| Formula | Space group | Case | Functional | Remark | Result | measured |
|---|---|---|---|---|---|---|
| monteponite (cadmium oxide) | - | - | PBE | - | isotropic Poisson ratio (VRH) 0.341; longitudinal sound velocity vl (polycrystalline) 4.894 km s⁻¹; polycrystalline transverse sound velocity 2.402 km s⁻¹; θD from the mean sound velocity 335.8 K | Debye temperature 255 K (NaCl structure, diffraction, divalent-ion scattering factors, X-ray Debye-Waller factors) |
| Na3AsSe4 | I-43m | on the lattice of Na3PSe4 | PBEsol | - | isotropic Poisson ratio (VRH) 0.351; longitudinal sound velocity vl (polycrystalline) 3.049 km s⁻¹; polycrystalline transverse sound velocity 1.461 km s⁻¹; θD from the mean sound velocity 170.3 K | - |
| FeSi-type OsSi | P213 | - | r²SCAN | - | isotropic Poisson ratio (VRH) 0.332 | - |
| FeSi-type ruthenium monosilicide | - | - | r²SCAN | - | isotropic Poisson ratio (VRH) 0.283; longitudinal sound velocity vl (polycrystalline) 6.726 km s⁻¹; polycrystalline transverse sound velocity 3.698 km s⁻¹; θD from the mean sound velocity 521.3 K | - |
| silicon | - | - | WC | - | isotropic Poisson ratio (VRH) 0.231; empirical Vickers hardness estimate 9.302 GPa; longitudinal sound velocity vl (polycrystalline) 8.713 km s⁻¹; polycrystalline transverse sound velocity 5.152 km s⁻¹; θD from the mean sound velocity 625.0 K | Poisson's ratio 0.23 (substrate, approximate), Knoop hardness 1150 kgf/mm² (cubic, 298 K), longitudinal speed of sound 9 km/s (anisotropic), transverse speed of sound 5.35 km/s (298 K, isotropic average from elastic moduli), Debye temperature 645 K (cubic, single crystal) |
| cinnabar-type mercury telluride | - | - | PBE | doubtful | isotropic Poisson ratio (VRH) 0.210 | HgTe (F-43m): Poisson's ratio 0.35 (290 K, Hill average from single-crystal stiffnesses) |
| SnC7 | P-43m | - | r²SCAN | - | isotropic Poisson ratio (VRH) 0.204; empirical Vickers hardness estimate 31.06 GPa; longitudinal sound velocity vl (polycrystalline) 10.29 km s⁻¹; polycrystalline transverse sound velocity 6.280 km s⁻¹; θD from the mean sound velocity 1029 K | - |
| rocksalt tin telluride | Fm-3m | - | rev-vdW-DF2 | - | isotropic Poisson ratio (VRH) 0.224; longitudinal sound velocity vl (polycrystalline) 3.531 km s⁻¹; polycrystalline transverse sound velocity 2.106 km s⁻¹; θD from the mean sound velocity 214.7 K | Poisson's ratio 0.3 (ultrasonic pulse echo), longitudinal speed of sound 3005 m/s, or 3.005 km/s, transverse speed of sound 1750 m/s (ultrasonic pulse echo), Debye temperature 132 K (cubic) |
| 3C-silicon carbide | F-43m | - | PBE | - | isotropic Poisson ratio (VRH) 0.164; empirical Vickers hardness estimate 27.92 GPa; longitudinal sound velocity vl (polycrystalline) 12.07 km s⁻¹; polycrystalline transverse sound velocity 7.655 km s⁻¹; θD from the mean sound velocity 1143 K | Poisson's ratio 0.16 (beta, ceramic, sintered, about 93% dense), Vickers hardness 2500 kgf/mm² (β, pressureless-sintered dense commercial ceramic), longitudinal speed of sound 11.2 km/s (cubic), Debye temperature 1200 K (3C, 300 K); SiC (phase not stated): transverse speed of sound 7485 m/s (ceramic) |
| ZnO | F-43m | - | LDA | - | isotropic Poisson ratio (VRH) 0.384; longitudinal sound velocity vl (polycrystalline) 5.996 km s⁻¹; polycrystalline transverse sound velocity 2.600 km s⁻¹; θD from the mean sound velocity 387.3 K | ZnO (P63mc): Poisson's ratio 0.358 (single crystal), transverse speed of sound 2.73 km/s (303 K), Debye temperature 416 K; ZnO (zincite, P63mc): longitudinal speed of sound 6.4 km/s |
| LiCl | F-43m | - | PBEsol | doubtful | isotropic Poisson ratio (VRH) 0.359 | LiCl (NaCl structure, Fm-3m): Poisson's ratio 0.248 (polycrystal, 298 K, Voigt-Reuss-Hill average of single-crystal constants, from single-crystal elastic constants) |
| spinel ZnIn2O4 | Fd-3m | - | PBEsol | - | isotropic Poisson ratio (VRH) 0.323; longitudinal sound velocity vl (polycrystalline) 5.858 km s⁻¹; polycrystalline transverse sound velocity 2.996 km s⁻¹; θD from the mean sound velocity 428.5 K | - |
| GaSc3N4 | P-43m | - | PBE | - | isotropic Poisson ratio (VRH) 0.352; longitudinal sound velocity vl (polycrystalline) 7.260 km s⁻¹; polycrystalline transverse sound velocity 3.468 km s⁻¹; θD from the mean sound velocity 482.3 K | - |
| cubic perovskite ScLaO3 | - | with the lattice vectors of ScInO3 | PBEsol | - | isotropic Poisson ratio (VRH) 0.268; longitudinal sound velocity vl (polycrystalline) 7.261 km s⁻¹; polycrystalline transverse sound velocity 4.088 km s⁻¹; θD from the mean sound velocity 577.3 K | - |
| Na8SeS3 | Pm-3m | - | PBE | - | isotropic Poisson ratio (VRH) 0.237; longitudinal sound velocity vl (polycrystalline) 4.955 km s⁻¹; polycrystalline transverse sound velocity 2.909 km s⁻¹; θD from the mean sound velocity 331.0 K | - |
| zinc-blende GaSb | F-43m | - | r²SCAN | - | isotropic Poisson ratio (VRH) 0.246; empirical Vickers hardness estimate 4.815 GPa; longitudinal sound velocity vl (polycrystalline) 4.146 km s⁻¹; polycrystalline transverse sound velocity 2.407 km s⁻¹; θD from the mean sound velocity 259.1 K | Poisson's ratio 0.3 (sphalerite), hardness 450 kgf/mm² (zincblende), longitudinal speed of sound 4.26 km/s (298 K), transverse speed of sound 2.52 km/s, Debye temperature 270 K (sphalerite, at 80 K) |
| NaCl-type gallium nitride | - | - | PBEsol | - | isotropic Poisson ratio (VRH) 0.229; longitudinal sound velocity vl (polycrystalline) 7.687 km s⁻¹; polycrystalline transverse sound velocity 4.560 km s⁻¹; θD from the mean sound velocity 712.1 K | GaN (P63mc): Poisson's ratio 0.18 (single crystal, 298 K), transverse speed of sound 4.44 km/s (from the single-crystal elastic constants); GaN (wurtzite, P63mc): longitudinal speed of sound 8 km/s, Debye temperature 600 K |
| Heusler Ru2TiSn | - | with the lattice vectors of Ru2FeSn | PBEsol | - | isotropic Poisson ratio (VRH) 0.291; longitudinal sound velocity vl (polycrystalline) 6.492 km s⁻¹; polycrystalline transverse sound velocity 3.526 km s⁻¹; θD from the mean sound velocity 479.9 K | - |
| MgCu2-type lanthanum dialuminide | - | - | PBE | - | isotropic Poisson ratio (VRH) 0.217; longitudinal sound velocity vl (polycrystalline) 5.226 km s⁻¹; polycrystalline transverse sound velocity 3.142 km s⁻¹; θD from the mean sound velocity 366.0 K | Debye temperature 352 K (calorimetric, low-temperature heat capacity) |
| In4AsP3 | P-43m | - | r²SCAN | - | isotropic Poisson ratio (VRH) 0.283; empirical Vickers hardness estimate 5.011 GPa; longitudinal sound velocity vl (polycrystalline) 4.716 km s⁻¹; polycrystalline transverse sound velocity 2.594 km s⁻¹; θD from the mean sound velocity 289.1 K | - |
| SrBr2 | Fm-3m | on the lattice of SrCl2 | r²SCAN | - | isotropic Poisson ratio (VRH) 0.386; longitudinal sound velocity vl (polycrystalline) 4.174 km s⁻¹; polycrystalline transverse sound velocity 1.796 km s⁻¹; θD from the mean sound velocity 197.7 K | - |
| Mg2Si | Fm-3m | - | PBE+D3 | - | isotropic Poisson ratio (VRH) 0.171; longitudinal sound velocity vl (polycrystalline) 7.667 km s⁻¹; polycrystalline transverse sound velocity 4.830 km s⁻¹; θD from the mean sound velocity 576.7 K | Poisson's ratio 0.18, Debye temperature 398 K |
| half-Heusler ScNiBi | F-43m | - | WC | - | isotropic Poisson ratio (VRH) 0.253; longitudinal sound velocity vl (polycrystalline) 4.534 km s⁻¹; polycrystalline transverse sound velocity 2.608 km s⁻¹; θD from the mean sound velocity 320.0 K | - |
| fluorite-type PtSn2 | Fm-3m | - | PBE | - | isotropic Poisson ratio (VRH) 0.371; longitudinal sound velocity vl (polycrystalline) 3.476 km s⁻¹; polycrystalline transverse sound velocity 1.576 km s⁻¹; θD from the mean sound velocity 183.8 K | - |
| Lu2CaS4 | Fd-3m | - | PBE | - | isotropic Poisson ratio (VRH) 0.382; longitudinal sound velocity vl (polycrystalline) 4.162 km s⁻¹; polycrystalline transverse sound velocity 1.822 km s⁻¹; θD from the mean sound velocity 206.9 K | - |
| cubic cesium lead iodide | - | - | PBEsol | - | isotropic Poisson ratio (VRH) 0.313; longitudinal sound velocity vl (polycrystalline) 2.365 km s⁻¹; polycrystalline transverse sound velocity 1.234 km s⁻¹; θD from the mean sound velocity 112.2 K | - |
| hafnium monoboride | Fm-3m | with the lattice vectors of HfC | r²SCAN | - | isotropic Poisson ratio (VRH) 0.305; longitudinal sound velocity vl (polycrystalline) 5.930 km s⁻¹; polycrystalline transverse sound velocity 3.138 km s⁻¹; θD from the mean sound velocity 450.7 K | - |
| B2 ScAl | Pm-3m | with the lattice vectors of ScPt | rev-vdW-DF2 | - | isotropic Poisson ratio (VRH) 0.286 | - |
| rocksalt lithium bromide | - | - | r²SCAN | - | isotropic Poisson ratio (VRH) 0.228; longitudinal sound velocity vl (polycrystalline) 3.912 km s⁻¹; polycrystalline transverse sound velocity 2.323 km s⁻¹; θD from the mean sound velocity 278.7 K | Poisson's ratio 0.253 (rock salt, 295 K, Hill average of single-crystal elastic constants, ultrasonic pulse), longitudinal speed of sound 3.624 km/s (rock salt, 295 K, Hill average of single-crystal elastic constants, ultrasonic pulse), transverse speed of sound 2.059 km/s (rock salt, 300 K, Hill average of single-crystal elastic constants, ultrasonic pulse), Debye temperature 250.6 K (rock salt, 295 K, from elastic constants, Hill average of room-temperature elastic constants) |
| Pt3In | Pm-3m | with the lattice vectors of Pt3Ag | BLYP | - | isotropic Poisson ratio (VRH) 0.373; longitudinal sound velocity vl (polycrystalline) 4.027 km s⁻¹; polycrystalline transverse sound velocity 1.813 km s⁻¹; θD from the mean sound velocity 236.5 K | unstrained Pt3In (Cu3Au type, Pm-3m): Debye temperature 272 K (calorimetric, extrapolated to 0 K) |
| cesium zirconium iodide | Fm-3m | - | r²SCAN | - | isotropic Poisson ratio (VRH) 0.268; longitudinal sound velocity vl (polycrystalline) 1.975 km s⁻¹; polycrystalline transverse sound velocity 1.113 km s⁻¹; θD from the mean sound velocity 103.0 K | - |
| cubic BaMoO3 | - | - | LDA | - | isotropic Poisson ratio (VRH) 0.276; longitudinal sound velocity vl (polycrystalline) 7.090 km s⁻¹; polycrystalline transverse sound velocity 3.942 km s⁻¹; θD from the mean sound velocity 560.1 K | - |